First-principles data

Zn4NiPt5 in P4/mmm, tetragonal was studied in DFT (LDA), where its net magnetic moment μ equals 0.1 μB/atom. Ge4SnSe2Te3 in R-3m, rhombohedral was studied in DFT-r2SCAN, where its volume per atom equals 26 Å³ per atom. Within PET-OMat-S (machine-learned potential), TiS2 in P6_3/mmc, hexagonal (remark: doubtful: it includes the strain energy of another functional's geometry) is found to have an energy per atom referenced to the C2/m structure of -13.97 meV per atom. Al4PbBaS8 in P422, tetragonal (+1.5% (100) biaxial strain) was studied in DFT-r2SCAN, where its elastic strain energy equals 2.998 meV per atom and its mean biaxial stress (tension positive) equals 1.334 GPa. Cr2Se3 in P-31c, trigonal (+3% (0001) biaxial strain) was studied in DFT-r2SCAN, where its volume per atom equals 21 Å³ per atom. In experiments on unstrained Cr2Se3 (R-3), the volume is 19.49 Å³/atom (diffraction). Mg7HgS6Se2 in P3m1, trigonal was studied in DFT-PBEsol, where its volume per atom equals 24 Å³ per atom. LiHfRhGe in F-43m was studied in DFT (LDA), where its calculated smallest direct gap equals 2.132 eV. Within DFT-r2SCAN, Sr2Ni3ZnGe4 in P-4m2 is found to have a ρ of 6.608 g/cm³, a mean NN distance of 2.599 Å, an a of 4.226 Å, a c-axis length of 9.949 Å and an average distance from the Ni site to the atoms in its nearest-neighbour shell of 2.447 Å. Within PBEsol+DMFT, Cu5Mn in Amm2, orthorhombic (remark: not the ground state) is found to have a calculated band-gap energy of 0.0 eV. Li3BrI2 in Imm2, orthorhombic was studied in DFT-PBEsol, where its static ε_r equals 5. Fe3N2 in I4/mmm was studied in DFT-r2SCAN, where its net magnetic moment μ equals 1.5 μB/atom. Within DFT-PBEsol, ordered AlP0.5As0.5 in Pmn2_1, orthorhombic (+1.2% [010] uniaxial strain) is found to have a lowest ω_opt(Γ) (< 0 if imaginary) of 62.97 cm⁻¹, a one-third of the trace of the high-frequency dielectric tensor of 9.014 and an isotropically averaged refractive index n(λ → ∞) of 3.002. Hg3Cd5Se6Te2 in R3m, rhombohedral (-1.5% [1-100] uniaxial strain) was studied in DFT-r2SCAN (remark: doubtful: the k-mesh, or the interpolation on it, may be too coarse), where its minimum first-shell coordination distance d_min of Te equals 2.783 Å. Sn2Mn3 in Pnma, orthorhombic ((001)-plane biaxial strain: -2.25%, cell clamped out of plane) was studied in DFT-r2SCAN, where its net magnetic moment μ equals 1.7 μB/atom. Within DFT-r2SCAN, KCsI2O6 in Pm, monoclinic ((001)-plane biaxial strain: +1.5%, cell clamped out of plane) is found to have a m_e* of 0.61 m0. Within DFT-PBEsol, V2PdAsTe in P2_1/m, monoclinic is found to have a density of electronic states g(E) within roughly 0.2 eV on either side of the Fermi level of 0.791 states/eV per atom.